Simulation summary

r2SCAN+rVV10, against HSE06's band edges predicts that hydrogen at an interstitial site (H$_\text{i}$) in tetragonal MgBe$_{3}$Te$_{4}$ [P$\bar{4}$m2, #115] has a donor ionization energy ΔE$_{D}$ from the conduction band edge of 1.86 eV, an acceptor level position above E$_{v}$ of 0.84 eV, a distance of the deepest charge transition level from the closer band edge of 0.84 eV and a defect formation energy of interstitial hydrogen in the +1 charge state for E$_{F}$ at the top of the valence band of 1.35 eV.

r2SCAN+rVV10 gives MgSc2HfTe6 [P-31m] a magnetic moment per atom of 0.00 Bohr magnetons per atom.

r2SCAN+U predicts that TiNiTeO₆ [P-31c] has a largest atomic magnetic moment of 1.76 Bohr magnetons, a μ_0M_s of 0.00 T and an energy by which FM order is favored over the best competing order of -4 meV per magnetic atom.

HSE06 hybrid DFT gives hexagonal zinc oxide [P6$_{3}$/m, #176] a cell volume per atom of 14.4 Å3/atom. Measurements on ZnO (P63mc) find a volume of 11.90 Å³/atom (293 K, diffraction).

r2SCAN+rVV10 gives PbThO4 [P21/c] a bulk modulus K of 151 GPa.

r2SCAN+rVV10 gives hexagonal Ni$_{6}$P$_{2}$S [P$\bar{6}$2m, #189] a bulk modulus K of 197 GPa.

r2SCAN meta-GGA predicts that the (111) face of cubic Hf$_{3}$W$_{3}$N [Fd$\bar{3}$m, #227] has a γ$_{surf}$ of 2.41 J/m².

r2SCAN meta-GGA gives trigonal Ni$_{3}$Te$_{4}$ [P$\bar{3}$m1, #164] a density of 7.87 g/cc, an E$_{hull}$ (compound itself excluded from the hull) of 45 meV/atom, an atomisation energy per atom of 3.47 eV/atom and a DOS at the Fermi level of 0.55 per eV per atom.